{"compound": "tetragonal Hf2Au", "space_group": "I4/mmm, tetragonal", "experiment": "volume = 20.19 Å³/atom (diffraction)", "method": "revTPSS", "average volume per atom [Å3/atom]": 19.9}
{"compound": "cubic GaV4S8", "space_group": "F-43m, cubic", "experiment": "volume = 17.34 Å³/atom (diffraction)", "method": "r2SCAN+rVV10", "average volume per atom [Å3/atom]": 17.3}
{"compound": "CaMn2O4 marokite", "experiment": "volume = 10.91 Å³/atom (300 K, diffraction)", "method": "rVV10", "average volume per atom [Å3/atom]": 11.2}
{"compound": "CaB4O7", "space_group": "P21/c", "method": "SCAN", "average volume per atom [Å3/atom]": 9.8}